Computed values

SnGeO3 [R-3], -1% uniaxial strain parallel to [11-20]
functional: rev-vdW-DF2
calculated Eg^dir: 2.970 eV

Cd3GeS3Te [Amm2], -4.5% biaxial strain in (001), no Poisson relaxation
functional: DD-r2SCANH
calculated Eg^dir: 2.301 eV

YSH [P-6m2]
functional: DD-r2SCANH
calculated Eg^dir: 3.268 eV

BeCd3Se2Te2 [Pmm2]
functional: r²SCAN
calculated Eg^dir: 1.134 eV

TlGaSSe [P63mc]
functional: PBE0
calculated Eg^dir: 1.430 eV

C3H20N4O10 [Fmm2], 1 GPa
functional: r2SCAN+D3(BJ)-ATM
calculated Eg^dir: 5.558 eV

6H-SiC [P63mc], +2.25% shear strain between [1-100] and [11-20]
functional: SCAN
calculated Eg^dir: 3.482 eV
lab value: unstrained SiC (3C, F-43m): smallest direct gap = 6.0 eV (298 K)

Na3Ba3As2Bi [P-62m], 1.5 GPa
functional: evGW0@r2SCAN
calculated Eg^dir: 1.593 eV

C6H4BrNO [P2_1]
functional: DSH
calculated Eg^dir: 4.043 eV

Ba2MgSO6 [Fm-3m], on the lattice of Sr2MgSO6
functional: LDA
calculated Eg^dir: 2.703 eV

Cu2ZnTiS2Se2 [Fmm2]
functional: optB86b-vdW
calculated Eg^dir: 0.602 eV

monoclinic Ag2CO3, +1.5% uniaxial strain parallel to [100]
functional: HSE06
calculated Eg^dir: 2.681 eV

rhombohedral LiNbO3 [R3c]
functional: evGW@r2SCAN
calculated Eg^dir: 5.759 eV
lab value: smallest direct gap = 4.12 eV (optical absorption)

Ti2SSe3, sheet, on the lattice of Sn2SSe3
functional: rSCAN
remark: doubtful: the cells may differ in a second way, such as a distortion that only some of them made, so their differences needn't come from the stated change
calculated Eg^dir: 0.649 eV

SrCdSCl2 [P2/m]
functional: HSE06
calculated Eg^dir: 2.913 eV
directionally averaged hole effective mass (harmonic mean): 0.815 m_0

Sn2TeSe6 [P-31m]
functional: HSE12
calculated Eg^dir: 1.782 eV

SnS2 [Fd-3m]
functional: PBEsol+D3(BJ)
calculated Eg^dir: 1.201 eV
lab value: SnS2 (CdI2 type, P-3m1): smallest direct gap = 2.88 eV (single crystal, forbidden direct transitions, optical absorption)

BeMg7S6Se2 [P3m1]
functional: HSE06
calculated Eg^dir: 3.720 eV
directionally averaged hole effective mass (harmonic mean): 0.686 m_0

Rb2SrSn2S4 [C2/m]
functional: HSEsol
calculated Eg^dir: 1.414 eV

CuIn3P2Te2 [P-4m2]
functional: HSE06
calculated Eg^dir: 0.811 eV

Ga2Se2Te [I4_1md], biaxially strained by -0.5% in the (100) plane
functional: DD-PBE0
calculated Eg^dir: 2.618 eV

SiSb4Se7 [P-3m1]
functional: evGW@r2SCAN
remark: doubtful
calculated Eg^dir: 0.260 eV

C4H8N2OS [P2_1/c], 2 GPa
functional: HSE06+D3(BJ)
calculated Eg^dir: 4.039 eV

Au5InS4 [P-1], same cell size and shape as Au5BiS4
functional: vdW-DF-C09
remark: doubtful: the gap is so narrow that the bands may be crossed or inverted
calculated Eg^dir: 0.258 eV